Q: What does DFT-r2SCAN give for Sn3Ge3S2Te4 in Pm?
A: The calculated band gap is 0.20 eV.

Q: What does DFT-PBEsol give for PdAg in Pmmn?
A: The mean Fermi velocity is 3.898 10⁵ m/s, the shear modulus (Hill average) is 53.34 GPa, the Young's modulus (Hill average) is 143.8 GPa, the Poisson's ratio (Hill average) is 0.348, the longitudinal speed of sound in a polycrystal is 4.468 km/s and the transverse speed of sound in a polycrystal is 2.156 km/s.

Task: estimate the DFT-HSE06 result for K2Ti4O9 in C2/m (-1.2% uniaxial strain parallel to [010]).
Answer: calculated smallest direct gap 4.995 eV, energy relative to the unstrained cell 1.121 meV/atom and uniaxial stress, positive in tension -2.245 GPa
When unstrained K2Ti4O9 (C2/m) is measured, the band gap is 3.54 eV (optical absorption edge).

Task: estimate the DSH result for BaSrCa2Bi2O in I4mm.
Answer: calculated smallest direct gap 1.167 eV

Task: estimate the DFT-PBEsol result for RuPd2Pt6 in Immm (remark: doubtful).
Answer: magnetic moment 0.20 μB/atom

Q: What does DFT-r2SCAN give for Rb2GeClBr3 in Immm (remark: doubtful)?
A: The reflectance at 589 nm is 14.67 % and the extinction coefficient at 589 nm is 0.392.

Task: estimate the DFT-r2SCAN result for Cs2InI5 in P4/mmm.
Answer: volume 51.9 Å³/atom

Task: estimate the DFT (LDA) result for TiRu2Ni in P4/mmm.
Answer: density of states within about 0.2 eV of the Fermi level 0.933 states/eV per atom and mean Fermi velocity 4.127 10⁵ m/s

Task: estimate the rVV10 result for HfPtSSe3 in Pm.
Answer: formation energy -0.81 eV/atom

Q: What does DFT-r2SCAN give for ScPb in Pnma?
A: The bulk modulus is 67 GPa.

Task: estimate the PBEsol+DMFT result for La2CoCuO6 in R-3.
Answer: largest lasting moment of a d shell in the paramagnet 1.090 μB and largest instantaneous moment of a d shell 1.593 μB

Q: What does DFT-PBEsol give for Ti2W3Sn in Cmmm?
A: The volume is 16.3 Å³/atom.

Q: What does HISS give for MgSn2O3 in P3m1 (with the lattice vectors of MgZn2O3) (remark: doubtful: a control may not isolate what it is meant to, or may not be quite as described)?
A: The calculated band gap is 0.00 eV.

Task: estimate the r²SCAN+rVV10 result for Nb2Co4Al3 in P-3m1.
Answer: volume 13.3 Å³/atom

Q: What does DFT-r2SCAN give for RbCuCoTe2 in I-4m2 (on the lattice of RbCuMnTe2)?
A: The magnetic moment is 0.58 μB/atom.

Task: estimate the rVV10 result for CI3F3Ge in C2/m.
Answer: formation energy -1.08 eV/atom

Q: What does r²SCAN-L give for Hf3Mo2C2N3 in R3m (at 2.5 GPa)?
A: The density of states within about 0.2 eV of the Fermi level is 0.361 states/eV per atom.

Task: estimate the DFT-r2SCAN result for HfMnCoRh in F-43m (+1% uniaxial strain along [001]).
Answer: density of states within about 0.2 eV of the Fermi level 0.313 states/eV per atom, mean Fermi velocity 4.774 10⁵ m/s, spin polarisation near the Fermi level 67.08 %, largest spin moment on one atom 3.851 μB, energy relative to the unstrained cell 0.456 meV/atom and uniaxial stress, positive in tension 1.055 GPa

Task: estimate the DFT-PBEsol result for Si3Sb4 in C2/m (at p = 7.5 GPa).
Answer: volume 20.2 Å³/atom

Task: estimate the rVV10 result for C17H13F3O5S in P-1 (at p = 0.5 GPa).
Answer: lattice constant b 9.191 Å, lattice constant c 10.99 Å, density 1.689 g/cm³, mean distance to the nearest neighbour 1.221 Å, shortest distance from O to its first shell of neighbours 1.366 Å and longest distance from O to its first shell of neighbours 1.610 Å

Q: What does rMS-RPBEl give for Mn2Co3Si in P6_3/mmc?
A: The formation energy is -0.25 eV/atom.

Q: What does DFT-HSE06 give for Sc2ZrIn in P4/mmm?
A: The lowest optical phonon at the zone centre (negative if imaginary) is 110.9 cm⁻¹.

Task: estimate the DFT (LDA) result for Sc9Al3N2 in P-3m1 (at 12 GPa).
Answer: calculated band gap 0.00 eV

Task: estimate the DFT-HSE06 result for ordered Sr0.5Ca0.5MgCu2 in P4/mmm (+2% uniaxial strain parallel to [100]).
Answer: calculated band gap 0.00 eV

Task: estimate the DFT-PBEsol result for NbFe4Rh in F-43m (tetrahedral magnetic structure).
Answer: magnetic moment 0.00 μB/atom

Task: estimate the optB86b-vdW result for Pt2CoAl2 in I4/mmm (with the lattice vectors of Ru2CoAl2).
Answer: magnetic moment 0.31 μB/atom

Q: What does TASK give for TiSeO in P3_1 (remark: doubtful)?
A: The hole mass (harmonic mean over directions) is 2.164 m_e.

Q: What does PET-OMat-S (machine-learned potential) give for ordered Mg0.2Cd0.8S0.2Se0.8 in R3m?
A: The formation energy is -0.75 eV/atom.

Q: What does r²SCANh give for ZrSnS2Se2 in Cm (-1.5% biaxial strain in the (010) plane)?
A: The calculated band gap is 0.73 eV.

Q: What does rVV10 give for TiSHCl in R3m (+1.6% biaxial strain in (0001), no Poisson relaxation)?
A: The calculated smallest direct gap is 1.255 eV.

Task: estimate the PET-MAD-S 1.6 (machine-learned potential) result for Ge2N2O in Cmc2_1 (-0.75% uniaxial strain parallel to [100]).
Answer: volume 13.7 Å³/atom
Measurements on unstrained Ge2N2O (Cmc21) find a volume of 13.68 Å³/atom (diffraction).

Q: What does PET-OMAD-S (machine-learned potential) give for Pb5HgSe6 in C2/m (biaxially strained by +1.5% in the (001) plane)?
A: The volume is 27.7 Å³/atom.